crystal & symmetry & system & experiment & functional & remark & result \\
\hline
orthorhombic indium(I) iodide & Cmcm, no. 63 & after r2SCAN+rVV10 structural relaxation & - & HSE & - & calculated minimum direct band gap 1.60 eV \\
rock-salt europium telluride & Fm-3m, no. 225 & - & ordered moment = 6.94 μB (NaCl type, for Eu, extrapolated to 0 K) & vdW-DF3-opt2 & - & spin moment of europium 6.82 Bohr magnetons \\
YB6 & Pm-3m & - & - & r2SCAN+D3 & - & mean atomic volume 10 Å³ per atom \\
calcite-type gallium borate & R-3c, no. 167 & - & - & r2SCANh & - & calculated band gap 6.1 eV \\
inverse spinel NiFe2O4 & Imma & - & NiFe2O4 (inverse spinel, Fd-3m): ordered moment = 2.22 μB (for Ni, octahedral B site, neutron diffraction), ordered moment = 4.73 μB (for Fe, octahedral B site, neutron diffraction) & optB86b-vdW & - & spin moment of nickel 1.35 Bohr magnetons; spin moment of iron 3.49 Bohr magnetons \\
orthorhombic silver pyrovanadate & Pbca, no. 61 & - & - & LDA & it relaxed far from the starting structure & calculated band gap 0.9 eV \\
orthorhombic titanium(III) oxychloride & Pmmn, no. 59 & - & bulk modulus = 31 GPa (orthorhombic layered oxyhalide, ambient-pressure phase, 300 K, synchrotron x-ray powder diffraction) & r2SCAN+rVV10 & - & bulk elastic modulus 42 GPa \\
rock-salt tantalum carbide & - & - & formation enthalpy = -144.1 kJ/mol (298 K) & RPBE & - & ΔEf -0.6 eV/atom \\
orthorhombic potassium sulfate & - & - & - & LDA & - & highest zone-centre mode frequency (LO/TO splitting included) 1193 1/cm \\
orthorhombic YNiAl2 & Cmcm, no. 63 & - & - & vdW-DF-cx & - & ΔEf -0.7 eV/atom \\
wolframite-type MgWO4 & P2/c & - & - & optB88-vdW & - & single-crystal elastic constant C33 280 GPa; single-crystal elastic constant C44 75.0 GPa; single-crystal elastic constant C66 44.1 GPa \\
tetragonal Li2EuGeS4 & I-42m, no. 121 & - & - & rVV10 & - & ΔEf -1.3 eV/atom \\
post-perovskite calcium iridate & - & - & - & LDA & - & ΔEf -2.1 eV/atom \\
ferruccite (sodium tetrafluoroborate) & Cmcm, no. 63 & - & volume = 12.11 Å³/atom (diffraction) & HSE & - & mean atomic volume 12 Å³ per atom \\
PrAs & Fm-3m & - & formation enthalpy = -73.4 kcal/mol (NaCl structure) & optB86b-vdW & - & ΔEf -1.5 eV/atom \\
cubic Yb2CdS4 & Fd-3m, no. 227 & - & - & r2SCAN+D4 & in its own antiferromagnetic order & net spin moment 0.0 Bohr magnetons per atom \\
orthorhombic CePt & Cmcm, no. 63 & - & - & B3LYP & in its own antiferromagnetic order & net spin moment 0.0 Bohr magnetons per atom \\
triclinic FeGe(OH)6 & P1, no. 1 & - & - & HSEsol & - & mean atomic volume 7 Å³ per atom \\
Fe2GeO4 & Fd-3m & - & ordered moment = 4.05 μB (for Fe, the largest amplitude of a modulated moment, at 1.8 K, by neutron diffraction, on a powder) & GGA-PBEsol & - & spin moment of iron 3.38 Bohr magnetons \\
orthorhombic HfAu3 & Pmmn, no. 59 & - & - & MACE-MPA-0 (a learned potential that was trained on PBE), at its own relaxed structure and not DFT's & - & ΔEf -0.5 eV/atom \\
rock-salt lithium chloride & - & r²SCAN-relaxed geometry & band gap = 9.5 eV (NaCl structure, approximate value) & G0W0@r2SCAN & - & calculated band gap 9.6 eV \\
Co2MnSn & Fm-3m & - & ordered moment = 0.75 μB (L2_1, for Co), ordered moment = 4 μB (L2_1, for Mn) & GGA-PBE & - & spin moment of cobalt 1.00 Bohr magnetons; spin moment of manganese 3.15 Bohr magnetons \\
2H-tungsten diselenide & - & after r2SCAN+rVV10 structural relaxation & smallest direct gap = 1.71 eV (2H, 77 K, A exciton transition energy, exciton binding not added) & r2SCAN0 & - & calculated minimum direct band gap 2.61 eV \\
Li3N & P6/mmm & on the r2SCAN structure & - & PBE0 & - & calculated minimum direct band gap 2.88 eV \\
2H-molybdenum diselenide & P6_3/mmc, no. 194 & - & - & PBE+U & - & mean atomic volume 24 Å³ per atom \\
spessartine (Mn3Al2Si3O12) & - & - & - & LAK & - & spin moment of manganese 4.35 Bohr magnetons \\
AlB2-type tantalum diboride & - & - & - & MS2 & - & single-crystal elastic constant C33 416 GPa; single-crystal elastic constant C44 225 GPa; single-crystal elastic constant C66 258 GPa \\
C14 CaMg2 & - & - & formation enthalpy = -40.2 kJ/mol (Laves phase, 298 K, Sn solution calorimetry) & B3LYP & - & ΔEf -0.1 eV/atom \\
CsInCl3 & I4/m & on the r2SCAN+rVV10 structure & optical gap = 2.9 eV (charge-ordered distorted double perovskite, 300 K, optical absorbance in diamond anvil cell) & r2SCANh & - & calculated minimum direct band gap 2.73 eV \\
C16 Zr2Ni & I4/mcm & - & a = 6.425, c = 5.299 Å (tetragonal, X-ray diffraction) & PBE+D3 & - & lattice parameter a 6.430 angstrom; lattice parameter c 5.146 angstrom \\
cubic silicon tetraiodide & Pa-3, no. 205 & - & a = 12.01 Å (cubic) & BEEF-vdW & - & lattice parameter a 12.741 angstrom \\
C15 ZrZn2 & - & - & formation enthalpy = -148 kJ/mol (298 K) & HSE & - & ΔEf -0.3 eV/atom \\